First-principles data

Experimentally, Ba4Sb2O (I4/mmm) has a volume of 33.55 Å³/atom (diffraction). Calculations on Ba4Sb2O in I4mm with DFT (r2SCAN) yield a volume of 36.7 Å³/atom.
Experiment gives AlOCl (Pmmn) a formation enthalpy of -2.746 eV/atom (powder, 298 K, solution calorimetry). Calculations on AlOCl in #59 with HSE06+D3 yield a formation enthalpy of -2.57 eV per atom.